MACE-MPA-0 (machine-learned potential) predicts that B20 OsSi (+2% (111) biaxial strain) (remark: without LO-TO splitting) has a highest Γ-point phonon frequency of 486 1/cm.
MACE-MPA-0 (machine-learned potential) gives ScYAl2O6 (P4/mmm) (remark: without LO-TO splitting) a highest Γ-point phonon frequency of 841 1/cm.
DFT (PBE) gives wurtzite InN (-2% (10$\bar{1}$0) biaxial strain) (remark: without LO-TO splitting) a highest Γ-point phonon frequency of 554 1/cm. Experimentally, InN (F-43m) has a highest zone-centre phonon of 457 cm⁻¹ (film, Raman scattering).
PET-OMat-S (machine-learned potential) gives ZnCd$_{2}$MgSe$_{4}$ (Cm) (remark: without LO-TO splitting) a highest Γ-point phonon frequency of 273 1/cm.
DFT (LDA) gives SnPbCd (Fmmm) (remark: without LO-TO splitting) a highest Γ-point phonon frequency of 173 1/cm.
PET-OMat-S (machine-learned potential) predicts that In$_{3}$PSb$_{2}$ (P3m1) (remark: without LO-TO splitting) has a highest Γ-point phonon frequency of 278 1/cm.
PET-MAD-S 1.6 (machine-learned potential) predicts that NbScH$_{2}$ (Pmmm) (+3.6% (100) biaxial strain) (remark: without LO-TO splitting) has a highest Γ-point phonon frequency of 1483 1/cm.
DFT (PBEsol) predicts that Hg$_{2}$SSe (P3m1) (-2.4% (0001) biaxial strain) (remark: without LO-TO splitting) has a highest Γ-point phonon frequency of 257 1/cm.
SevenNet-l3i5+D3(BJ) (machine-learned potential) predicts that Ti$_{2}$LaNaO$_{6}$ (I$\bar{4}$2m) (remark: without LO-TO splitting) has a highest Γ-point phonon frequency of 813 1/cm.
SevenNet-l3i5 (machine-learned potential) gives PdCoF$_{4}$ (Cmmm) (remark: without LO-TO splitting) a highest Γ-point phonon frequency of 462 1/cm.
MACE-MPA-0 (machine-learned potential) gives Sn$_{2}$GeSi (P$\bar{4}$m2) (+0.5% (001) biaxial strain) (remark: without LO-TO splitting) a highest Γ-point phonon frequency of 293 1/cm.
GFN1-xTB (tight binding) gives ZB InAs (+1% strain applied along the [111] axis) (remark: without LO-TO splitting) a highest Γ-point phonon frequency of 227 1/cm. As measured, unstrained InAs (F-43m) has a highest zone-centre phonon of 214.8 cm⁻¹.
rVV10 predicts that Bi$_{2}$Pb$_{2}$Te$_{5}$ (P$\bar{3}$m1) (remark: without LO-TO splitting) has a highest Γ-point phonon frequency of 129 1/cm.
DFT (PBEsol) predicts that AlGa$_{2}$As$_{3}$ (Imm2) (-1.6% strain applied along the [010] axis) (remark: without LO-TO splitting) has a highest Γ-point phonon frequency of 361 1/cm.
DFT (r2SCAN) predicts that AlSb (F$\bar{4}$3m) (+3% biaxial strain parallel to (001), zero out-of-plane strain) (remark: without LO-TO splitting) has a highest Γ-point phonon frequency of 295 1/cm. Measurements on unstrained AlSb (F-43m) find a highest zone-centre phonon of 319 cm⁻¹ (infrared reststrahlen reflectivity).
DFT (PBEsol) predicts that zinc-blende ZnS (F-43m) (-0.75% biaxial strain in the (110) plane) (remark: without LO-TO splitting) has a highest Γ-point phonon frequency of 286 1/cm. As measured, unstrained ZnS (F-43m) has a highest zone-centre phonon of 277 cm⁻¹ (Raman scattering at room temperature).
PBE+D3(BJ) predicts that ZnHgI4 (P-4m2) (+2.4% biaxial strain in the (001) plane, other dimensions held) (remark: without LO-TO splitting) has a highest Γ-point phonon frequency of 184 1/cm.
DFT (PBE) predicts that SnMg$_{2}$ (Fm$\bar{3}$m) (constrained to the Mg$_{2}$Pb lattice) (remark: without LO-TO splitting) has a highest Γ-point phonon frequency of 194 1/cm. Experimentally, unstrained SnMg2 (antifluorite, Fm-3m) has a highest zone-centre phonon of 221 cm⁻¹ (ceramic, 300 K, Raman spectroscopy).
PET-OMat-S (machine-learned potential) predicts that Pd$_{2}$GeSi (P2$_{1}$) (remark: without LO-TO splitting) has a highest Γ-point phonon frequency of 305 1/cm.
DFT (PBEsol) gives ZnMgO$_{2}$ (P3m1) (remark: without LO-TO splitting) a highest Γ-point phonon frequency of 536 1/cm.
EAM (force field) gives Ni$_{2}$PdPt (R3m) (remark: without LO-TO splitting) a highest Γ-point phonon frequency of 278 1/cm.
DFT (PBEsol) predicts that Bi$_{2}$AlGa (P$\bar{4}$m2) (+4.5% shear, axes [100] and [001]) (remark: without LO-TO splitting) has a highest Γ-point phonon frequency of 286 1/cm.
r2SCAN+rVV10 predicts that ZrHfS$_{2}$Se$_{2}$ (Pm) (remark: without LO-TO splitting) has a highest Γ-point phonon frequency of 310 1/cm.
CHGNet 0.3.0 (machine-learned potential) gives ST12 Ge (-1.2% strain applied along the [110] axis) (remark: doubtful: it relaxed to a cell whose proportions differ from the given one's by over 8%; without LO-TO splitting) a highest Γ-point phonon frequency of 167 1/cm. Experiment gives unstrained Ge (diamond, Fd-3m) a highest zone-centre phonon of 300.6 cm⁻¹ (Raman).